DFT results

[optB88-vdW] Ba2N (R-3m): computed band gap = 0.00 eV; vs observed: band gap 0 eV (metallic, no gap)
[HSEsol] AuTlI4 (C2/m): computed band gap = 0.98 eV